crystal  symmetry  case  functional  remark  result  measured
SrZnS2 (strontium zinc sulfide)  No. 14  -  r²SCAN  -  density ρ 3.69 g/cm3; formation energy with respect to competing phases 99 meV per atom; cohesive energy Ec 3.92 eV/atom  -
Co2Pd2Te (cobalt palladium telluride)  No. 43  -  PBEsol  -  formation energy from the elements 0.10 eV/atom  -
Fe5AlGeSi3  No. 160  -  r²SCAN  -  bulk modulus B0 248 GPa  -
Ni3Cu3Te (nickel copper telluride)  No. 12  -  r²SCAN  the magnetic order is undecided  net spin moment 0.00 μB/atom  -
Rb3PdO2 (rubidium palladium oxide)  No. 92  gap: HSE06, wavelength: 589, thickness: 500  r²SCAN with independent particles and HSE06's gap, at long wavelengths  -  independent-particle refractive index in the long-wavelength limit 1.90; static birefringence Δn (IPA) 0.139  -
MgSiF6  P-31c  -  G₀W₀@r²SCAN, before the exciton  -  calculated G0W0 band gap without excitonic effects 13.75 eV  -
BaSr5As3 (barium strontium arsenide)  No. 2  -  r²SCAN  -  V/N 36.1 Å³/atom  -
millerite (NiS)  -  (10-11) surface  r²SCAN  -  E_surf 0.71 J/m²  -
CaTi2C14S4  No. 2  -  r²SCAN  -  density ρ 2.57 g/cm3; formation energy with respect to competing phases 55 meV per atom; cohesive energy Ec 6.75 eV/atom; total density of states (TDOS) at EF 0.07 per eV per atom  -
Ag5SbPON  P-1  -  r²SCAN+rVV10  -  V/N 17.6 Å³/atom  -
Zn2Fe3In6VO18  No. 189  -  r²SCAN+U  -  shear modulus G 71 GPa; modulus of elasticity in tension 188 GPa  -
LiBe4In4Al5Si6N20  No. 7  -  G₀W₀@r²SCAN, before the exciton  -  calculated G0W0 band gap without excitonic effects 4.95 eV  -
Fe-Al compound Fe3Al  No. 223  -  revTPSS  -  density ρ 6.89 g/cm3; total density of states (TDOS) at EF 0.49 per eV per atom  Fe3Al (Fm-3m): density 6.7 g/cm³
BaAl(BO3)F2  P-62c  -  HSE06  -  calculated band gap 8.30 eV  optical gap 7.52 eV (UV absorption edge)
LaMoO3 (lanthanum molybdenum oxide)  No. 62  (1 0 0) surface  r²SCAN  -  E_surf 1.47 J/m²  -
In3P2  Cmc21  -  r²SCAN+rVV10  -  calculated band gap 0.00 eV  -